DFT results

* monoclinic In1 Li7 O4 [C2/m, monoclinic]: SevenNet-0 (machine-learned potential) (remark: without LO-TO splitting) highest Γ-point phonon frequency 787 cm-1
* orthorhombic Pd1 Pt1 Se1 Te1 [Pmm2, orthorhombic]: SevenNet-0 (machine-learned potential) (remark: without LO-TO splitting) highest Γ-point phonon frequency 213 cm-1
* gamma-indium(II) selenide, +0.5% isotropic strain within the (0001) plane: PBE+D3(BJ) (remark: without LO-TO splitting) highest Γ-point phonon frequency 220 cm-1 [measured: unstrained InSe (gamma (layered), R3m): highest zone-centre phonon 227 cm⁻¹ (Raman)]
* trigonal Al3 As1 P2 [P3m1, trigonal]: GFN1-xTB (tight binding) (remark: without LO-TO splitting) highest Γ-point phonon frequency 414 cm-1
* cubic Al4 As1 N3 [P-43m, cubic]: DFT (PBEsol) (remark: without LO-TO splitting) highest Γ-point phonon frequency 578 cm-1
* monoclinic silver monoxide [P21/c, monoclinic], +1.6% isotropic strain within the (001) plane: DFT (PBE) (remark: without LO-TO splitting) highest Γ-point phonon frequency 524 cm-1
* orthorhombic N5 Nb2 V2 Zr1 [Imm2, orthorhombic]: MACE-MPA-0 (machine-learned potential) (remark: without LO-TO splitting) highest Γ-point phonon frequency 529 cm-1
* tetragonal Ni1 Ru1 [P4/mmm, tetragonal]: PET-OMat-S (machine-learned potential) (remark: without LO-TO splitting) highest Γ-point phonon frequency 231 cm-1
* rhombohedral Ir1 O6 Ru1 V2 [R3, rhombohedral]: PET-OMat-S (machine-learned potential) (remark: without LO-TO splitting) highest Γ-point phonon frequency 593 cm-1
* LaYSc2O6 [P-3m1]: MACE-MPA-0 (machine-learned potential) (remark: without LO-TO splitting) highest Γ-point phonon frequency 676 cm-1
* 3R-MoSe2 [R3m]: DFT (LDA) (remark: without LO-TO splitting) highest Γ-point phonon frequency 352 cm-1 [measured: MoSe2 (2H, P63/mmc): highest zone-centre phonon 353 cm⁻¹ (few layers, film, 2 layers, 300 K, confocal Raman)]
* tetragonal ordered HgSe0.8Te0.2 [I-4m2, tetragonal]: PET-OMat-S+D3(BJ) (machine-learned potential) (remark: without LO-TO splitting) highest Γ-point phonon frequency 161 cm-1